DFT results

- GaAl2As3 (space group P3m1): HSE06 volume per atom 23 Å^3/atom
- As2SSe2 (space group R-3m), at 2 GPa: r²SCAN+D3(BJ) cell parameter a 3.682 Å, cell length c 26.83 Å, volumetric mass density 5.374 g/cc, mean NN distance 2.603 Å, shortest As nearest-neighbour distance 2.586 Å, d_max from As to its first coordination shell 2.670 Å
- RuCo3 (space group P-6m2): r²SCAN (remark: doubtful) M_orb for the most magnetic atomic species 0.098 Bohr magnetons
- SnGe2SeTe2 (space group Cm), under uniaxial strain of +1.5% in the [010] direction, other dimensions fixed: PBEsol (remark: doubtful: the gap is so narrow that the bands may be inverted) mh* (harmonic average over directions) 0.163 m0
- CrW3C2N2 (space group P3m1): AM05 (remark: doubtful: it includes the strain energy of another functional's geometry) enthalpy of formation -0.4 eV atom⁻¹
- Na2LiPSe4 (space group I-4): r²SCAN enthalpy of formation -0.9 eV atom⁻¹
- TiW2AlC2 (space group P63/mmc): r²SCAN volume per atom 12 Å^3/atom
- CsCdCoH6 (space group P312), under 12 GPa: DD-r²SCANH theoretical electronic band gap 3.9 eV
- BaNiCl6 (space group R-3m): PBEsol index of refraction at 589 nm 1.520, index of refraction at 193 nm 2.182, 193 nm extinction coefficient 0.436
- HfCo5 (space group F-43m): HSE06 enthalpy of formation -0.2 eV atom⁻¹
- Sr9Te2SeC9 (space group P-62m): SevenNet-l3i5 (machine-learned potential) elastic constant C44 22.28 GPa, Voigt-Reuss-Hill Poisson ratio ν_VRH 0.317, longitudinal wave speed cL in a polycrystal 4.261 km/s, transverse acoustic velocity vT in polycrystalline form 2.205 km/s, elastic-constant Debye temperature TD 254.4 K
- ordered CsBaAs0.5Sb0.5 (space group P4mm): PBEsol+D3(BJ)+U+SOC electron band mass 0.26 m0
- 1T-MoS2, under 1 GPa: GFN1-xTB (tight binding) (remark: doubtful: it relaxed to a cell whose proportions differ from the given one's by over 8%) volume per atom 18 Å^3/atom [measured: MoS2 (R3m) at ambient pressure: volume 17.61 Å³/atom (diffraction)]
- CaCoZn3 (space group Pm-3m): r²SCAN average DOS within approximately ±0.2 eV of the Fermi level 0.383 states/eV per atom
- CaSrPBr (space group R3m): PET-OMat-S (machine-learned potential) modulus of rigidity (Hill average) 17.96 GPa, Hill-averaged Young's modulus 45.08 GPa, elastic constant C11 64.65 GPa, elastic constant C12 19.38 GPa, elastic constant C13 16.25 GPa, elastic constant C33 46.82 GPa
- Na2AgAuS2 (space group P-6m2): PBEsol enthalpy of formation -0.6 eV atom⁻¹
- Pb4CdSe3Te2 (space group R-3m): PET-OMat-S (machine-learned potential) (remark: without LO-TO splitting) highest phonon wavenumber at q = 0 (without LO–TO splitting) 151 cm^-1
- Mg2Hg3ZnS6 (space group P3m1): PET-OMat-S (machine-learned potential) (remark: without LO-TO splitting) highest phonon wavenumber at q = 0 (without LO–TO splitting) 353 cm^-1
- Mn2CoGa3 (space group P4/mmm): PET-OMat-S (machine-learned potential) enthalpy of formation -0.2 eV atom⁻¹
- K4HgP2 (space group R-3m): r²SCAN enthalpy of formation -0.5 eV atom⁻¹
- AgAlO2 (space group Pna21), +0.5% uniaxial strain along [010]: HSE06 theoretical electronic band gap 2.4 eV [measured: unstrained AgAlO2 (Pna21): band gap 2.83 eV]
- RbTe (space group Pbam), under uniaxial strain of +2.4% in the [100] direction, other dimensions fixed: r²SCAN theoretical electronic band gap 1.1 eV
- ZrTe (space group P63/mmc), cell parameters taken from TiTe: PBEsol average DOS within approximately ±0.2 eV of the Fermi level 0.385 states/eV per atom, ⟨vF⟩ 3.457 10⁵ m/s
- Pb3GeTeSSe2 (space group C2/m), on the lattice of Pb3SnTeSSe2: HSE06 theoretical electronic band gap 0.8 eV
- WAlGe (space group I4mm): PET-OMat-S (machine-learned potential) enthalpy of formation 0.0 eV atom⁻¹
- FePtCuNi2 (space group Pm), ordered Pm structure with 43% unlike-atom pairs: PBEsol average DOS within approximately ±0.4 eV of the Fermi level 1.130 states/eV per atom, DOS spin polarization near EF -42.72 %, highest spin magnetic moment among all atomic sites 2.699 Bohr magnetons, energy measured from that of the Pm ordering with an unlike-pair fraction of 47% -1.192 meV atom⁻¹
- Cs2SnCl2At2 (space group I4/mmm), under 2 GPa: SCAN electron band mass 0.25 m0
- SrGe2Te3 (space group P-3m1): HSE06 theoretical electronic band gap 1.6 eV
- RuO4 (space group C2/c), at 1 GPa: HSE06+D3 volume per atom 15 Å^3/atom
- SmFeGe (space group P4/nmm): PBEsol enthalpy of formation -0.5 eV atom⁻¹
- CaAuAl (space group Pnma): PBEsol theoretical electronic band gap 0.0 eV
- UPdCu4 (space group F-43m): PBEsol+SOC average DOS within approximately ±0.2 eV of the Fermi level 1.488 states/eV per atom